formula & symmetry & system & functional & remark & result & lab value \\
\hline
HfZrTi2S8 & P2 & - & GFN1-xTB (tight binding) & - & K$_0$ 74 GPa & - \\
zirconium carbosulfide MAX phase & - & (11-20) surface, t$_{film}$ = 8.5 Å & PBEsol & - & surface energy σ 2.47 J/m^2 & - \\
TiGeSi & Fdd2, orthorhombic & (100) surface, t$_{film}$ = 4.9 Å & PBE & - & E$_{vac}$ − E$_F$ 4.63 eV & - \\
Ag-Cu-Sn compound Ag$_5$CuSn$_2$ & Pm, monoclinic & gold substitutional on silver (Au$_\text{Ag}$) (site 1 of 5), site fraction 1/20 & r²SCAN & doubtful: it includes the strain energy of another functional's geometry & ΔE$_{sub}$ -0.17 eV & - \\
beta-silicon nitride & - & (0001) surface, t$_{film}$ = 4.4 Å & PBE0@PBE & - & VBM depth below vacuum 7.14 eV & - \\
Sb$_3$AsSe$_3$ & R3m, rhombohedral & sulfur substitutional on arsenic (S$_\text{As}$), site fraction 1/4 & r2SCANh & - & calculated energy gap between occupied and unoccupied states 1.020 eV; net spin magnetization integrated over the cell 1 μ_B; largest on-site spin moment 0.142 μ_B & - \\
ordered CoGe$_{0.5}$Si$_{0.5}$ & P2$_1$, monoclinic & (001) surface, t$_{film}$ = 9.0 Å & SevenNet-l3i5 (machine-learned potential) & - & surface energy σ 1.58 J/m^2 & - \\
Cs$_2$SBr$_3$I$_3$ & R3m, rhombohedral & - & SevenNet-l3i5+D3(BJ) (machine-learned potential) & - & elastic stiffness constant C$_{44}$ 2.64 GPa; highest Γ-point phonon frequency of the simulation cell 230.9 1/cm & - \\
ordered In$_{0.25}$Ga$_{0.75}$Se & - & mercury substitutional on indium (Hg$_\text{In}$) in a sheet, site fraction 1/4 & r2SCAN+rVV10 & doubtful: it includes the strain energy of another functional's geometry & ΔE$_{sub}$ 1.72 eV & - \\
CuPt-ordered In$_{0.5}$Al$_{0.5}$P & - & (11-20) surface, t$_{film}$ = 8.0 Å & PBEsol & - & VBM depth below vacuum 5.55 eV & - \\
silver orthovanadate & P-1, triclinic & magnesium substitutional on silver (Mg$_\text{Ag}$) (4-fold site), site fraction 1/12 & r2SCAN+rVV10 & - & calculated largest eigenvalue gap in the neighborhood of the Fermi level 0.873 eV; calculated energy gap between occupied and unoccupied states 0.000 eV & - \\
palladium monosilicide & - & (100) surface slab, t ≈ 11 Å, outermost Si atoms replaced with Ge & PBEsol & - & DOS within ~0.2 eV of E$_F$ 0.472 states/eV per atom & - \\
silver(III) oxide & Fdd2, orthorhombic & neutral missing oxygen atom (V$_\text{O}$) (2-fold site), 30-atom simulation cell & PBE & - & calculated largest eigenvalue gap in the neighborhood of the Fermi level 0.306 eV; calculated energy gap between occupied and unoccupied states 0.306 eV & - \\
titanium molybdenum tungsten selenide (Ti$_3$Mo$_2$WSe$_{12}$) & P-62m, hexagonal & - & LDA+SOC & - & calculated bandgap energy 0.00 eV & - \\
ordered SnSi$_{1.5}$Ge$_{1.5}$C & R3m, rhombohedral & (11-20) surface, t$_{film}$ = 7.4 Å & LDA & - & E$_{vac}$ − E$_F$ 4.63 eV & - \\
strontium aluminum silicide (SrAl$_2$Si$_2$) & P-3m1, trigonal & (11-20) surface, t$_{film}$ = 4.2 Å & PBE & - & electron affinity χ 3.07 eV & - \\
Ga$_3$P$_2$As & I-4m2, tetragonal & (100) surface, t$_{film}$ = 5.8 Å & MS2 & - & VBM depth below vacuum 5.38 eV & - \\
B$_4$As$_3$N & P-43m, cubic & - & PBEsol & - & K$_0$ 169 GPa & - \\
CsNbF6 & R-3 & - & PBEsol & - & cell volume per atom 18.7 Å³/atom & volume 18.22 Å³/atom (diffraction) \\
BP & - & (110) film, about 10 Å thick & HSE06@PBE & - & calculated E$_g$ (direct) 2.372 eV & - \\
face-centered cubic gold & - & (111) surface, t$_{film}$ = 9.4 Å & PBEsol & - & average nearest-neighbor distance 2.878 Å; film thickness (nucleus to nucleus) 7.053 Å; smallest interatomic separation 2.869 Å & - \\
6H-perovskite LiBa$_3$Ru$_2$O$_9$ & - & molybdenum substitutional on ruthenium (Mo$_\text{Ru}$), site fraction 1/4 & revPBE & not the ground state; doubtful: it includes the strain energy of another functional's geometry & ΔE$_{sub}$ -5.18 eV & - \\
hafnium niobium tin sulfide (HfNbSnS$_6$) & P3m1, trigonal & selenium substitutional on sulfur (Se$_\text{S}$) (site 5 of 6), site fraction 1/24 & LDA & doubtful: it includes the strain energy of another functional's geometry & ΔE$_{sub}$ 0.37 eV & - \\
sodium tantalate & R-3, rhombohedral & - & PW91 & - & cell volume per atom 13.3 Å³/atom & NaTaO3 (Pnma): volume 12.54 Å³/atom (diffraction) \\
WSSe & P-3m1, trigonal & 2D slab, 1-layer slab & optB88-vdW & doubtful & VBM depth below vacuum 6.01 eV & - \\
calcium niobium oxide (Ca$_3$NbO$_4$) & Pm-3m, cubic & sodium substitutional on calcium (Na$_\text{Ca}$), site fraction 1/12 & PBEsol & - & cell parameter a 4.611 Å; average bond length at the dopant site (6 nearest neighbors) 2.318 Å; relative change in mean atomic volume -0.998 % & - \\
CdZn4S5 & Cm & neutral Cd-on-Zn antisite (site 1 of 4), 30-atom cell & HSE06@PBE & - & calculated largest eigenvalue gap in the neighborhood of the Fermi level 2.719 eV; calculated energy gap between occupied and unoccupied states 2.719 eV & CdZn4S5 (alloy, F-43m): band gap 3.25 eV (film, 190 nm, optical absorption) \\
indium fluoride & R-3c, rhombohedral & lead substitutional on indium (Pb$_\text{In}$), site fraction 1/8 & rVV10 & doubtful: it includes the strain energy of another functional's geometry & ΔE$_{sub}$ 2.01 eV & - \\
NaLiSiH$_6$ & F-43m, cubic & neutral missing hydrogen atom (V$_\text{H}$), 36-atom simulation cell & PBE & - & net spin magnetization integrated over the cell 0.925 μ_B; largest on-site spin moment 0.100 μ_B & - \\
CuAu-I-type NiMn & - & (110) surface, t$_{film}$ = 8.2 Å & MACE-MPA-0 (machine-learned potential) & - & surface energy σ 1.70 J/m^2 & - \\
ordered In$_{0.8}$Ga$_{0.2}$As & Imm2, orthorhombic & (100) surface, t$_{film}$ = 8.6 Å & HSE06 & - & calculated bandgap energy 1.42 eV & In0.8Ga0.2As (alloy, zinc blende, F-43m): band gap 0.55 eV (film, 77 K, photoluminescence) \\
germania & - & (001) surface slab, t ≈ 11 Å, outermost O atoms replaced with Se & PBE0@PBE & - & VBM depth below vacuum 7.48 eV & - \\